Simulation summary

A-type neodymia by DFT-PBEsol => atomic volume 14.4 Å³ per atom [experimental value: Nd2O3 (P321): volume 15.35 Å³/atom (diffraction)]